[hybrid DFT (HSE06)] γ-TeO2 (P2_12_12_1, no. 19) (remark: without LO-TO splitting): maximum zone-center phonon frequency (no LO-TO splitting) = 843 cm^-1 [experimental value: TeO2 (P43212): highest zone-centre phonon = 786 cm⁻¹ (single crystal, 85 K, Raman scattering)]
[DFT (r2SCAN)] marcasite RuP2, (101) slab: surface energy γ = 1.63 J/m^2
[DFT (r2SCAN)] BeZnSn2As4 (I-4, no. 82): volume per atom = 23.7 Å³/atom
[hybrid DFT (HSE06)] Ca2La(O2)2F3 (Cmcm, no. 63): HSE06 Raman shift of the most intense line = 944 cm^-1, Raman scattering efficiency of the strongest peak above 50 cm⁻¹ (HSE06) = 37.1 10⁻⁹ per cm and steradian, sum of HSE06 scattering efficiencies of all Raman peaks above 50 cm⁻¹ excluding longitudinal optical phonons = 129.3 10⁻⁹ per cm and steradian, area of the dominant Raman line normalised to that of the whole spectrum, from the HSE06 hybrid functional = 29 %, highest Γ-point phonon frequency without LO–TO splitting (HSE06) = 948 cm^-1
[r2SCAN+U] KFePtO4 (Pnma, no. 62) (remark: without scattering by spins): lattice thermal conductivity along the a axis at room temperature from the Boltzmann transport equation with r2SCAN+U = 1.03 W/mK, lattice thermal conductivity along the b axis at room temperature (BTE, r2SCAN+U) = 19.92 W/mK, c-axis lattice thermal conductivity at room temperature from the Boltzmann transport equation with r2SCAN+U = 4.49 W/mK, largest eigenvalue of κ_lat (r2SCAN+U, phonon BTE, T = 300 K) = 19.92 W/mK, average lattice thermal conductivity of the isotopically pure crystal at room temperature (BTE, r2SCAN+U) = 8.58 W/mK
[r2SCAN+U] Bi2FeCrO6 (R3, no. 146): ΔE_f = -1.69 eV atom⁻¹
[DFT-PBEsol] GaHf5N8 (F-43m): ΔE_f = -1.36 eV atom⁻¹
[r2SCAN+U] Cr5O12 (P2_13, no. 198): ΔE_f = -1.83 eV atom⁻¹ [experimental value: Cr5O12 (Pbcn): formation enthalpy = -2888.9 kJ/mol (298 K)]
[DFT (r2SCAN)] wurtzite AlN (P6_3mc, no. 186): highest piezoelectric coupling k² for thickness-longitudinal vibration = 6.8 %, maximum longitudinal piezoelectric coefficient d_33 = 5.0 pC/N, maximum longitudinal piezoelectric stress coefficient = 1.50 C m⁻², maximum effective transverse piezoelectric coefficient e31,f = 1.00 C m⁻², maximum piezoelectric voltage constant g_33 = 55.5 mV m/N, maximum energy harvesting figure of merit e31,f²/ε = 11.6 GPa
[DFT (r2SCAN)] Ac4AsS3 (C2/m, no. 12): optical transmission window width above the lowest-energy plasmon = 0.38 eV, bandwidth of hyperbolic dispersion = 0.00 eV, metric chroma (C*) = 51, CIE 1976 lightness (L*) = 41, a* = 51, CIE b* = 0.0
[DFT (r2SCAN)] ZnAl2GeSb4 (I-42m, no. 121): mass per unit volume = 4.86 g/cm^3, signed distance to the hull of all other phases (positive above) = 18 meV/atom, atomisation energy per atom = 2.99 eV atom⁻¹
[rev-vdW-DF2] Sn2TaSe2 (Fmm2): ΔE_f = -0.47 eV atom⁻¹
[hybrid DFT (HSE06)] Ba5Bi3 (P6_3/mcm, no. 193): computed band-gap energy = 0.15 eV
[r2SCAN+rVV10 with the gap of HSE06, with independent particles] PdAsSe (Pbcn, no. 60): extinction coefficient k of the film at 365 nm = 2.22, real part of the film's complex refractive index at 365 nm = 3.48
[DFT (r2SCAN)] RbSb2O4(PO4) (C2/c, no. 15): volume per atom = 14.0 Å³/atom
[DFT (r2SCAN)] Mg2Hg (P4/nmm, no. 129), (001) slab: surface energy γ = 0.65 J/m^2